Formula	Space group	System	Method	Remark	Result	observed
α-BeO	-	uniaxial [1-100] strain of -1%	GW (G0W0@HSE06)	-	calculated band gap 11.27 eV	unstrained BeO (wurtzite, P63mc): band gap 10.6 eV
TiTaMnPt	No. 216	-	PBEsol	without LO-TO splitting	maximum zone-center phonon frequency (no LO-TO splitting) 235 cm⁻¹	-
ordered Mg0.25Cd0.25Hg0.5Se	No. 121	[100] axis strained by +1.6%, remaining dimensions unchanged	r²SCAN	-	minimum optical phonon frequency ω_min at the Γ point (imaginary modes negative) 22.45 cm⁻¹	-
BiInO3	Pna21	+1% biaxial strain in the (010) plane	HSE06	without LO-TO splitting	maximum zone-center phonon frequency (no LO-TO splitting) 601 cm⁻¹	-
NbVB2	No. 38	-	HSE06	-	vt (polycrystal) 5.781 km s⁻¹; θD^el 877.8 K	-
ordered BaGe0.5Si0.5N2	No. 82	-	HSE06	-	D_calc 5.986 g/cm3; average nearest-neighbor distance ⟨dNN⟩ 2.024 angstrom; a-axis length 5.654 angstrom; cell length c 7.486 angstrom; mean distance between the barium site and the 4 closest atoms 2.773 angstrom	-
ordered TiSb0.5P0.5	No. 194	-	SCAN+rVV10	-	electronic density of states near the Fermi level (within about 0.2 eV) 0.336 states/eV per atom	-
ordered In0.4Ga0.6P0.6As0.4	No. 160	+1.5% biaxial strain parallel to (11-20)	PBEsol	-	strain-induced change in total energy 4.614 meV atom⁻¹; ⟨σ∥⟩ (tension positive) 2.089 GPa	-
half-Heusler LiMgN	-	-	LDA	-	calculated Eg (direct) 2.738 eV	LiMgN (alloy, Fm-3m): band gap 3.3 eV
TiNbW2N4	No. 25	-	rSCAN	doubtful: it includes the strain energy of another functional's geometry	E_f -0.95 eV per atom	-
SnGe3Se3Te	Pm	-	revTPSS	-	orientationally averaged effective hole mass (harmonic average) 0.378 m₀	-
rhombohedral graphite (C)	R-3m	-	optB88-vdW	-	minimum optical phonon frequency ω_min at the Γ point (imaginary modes negative) 857.0 cm⁻¹	-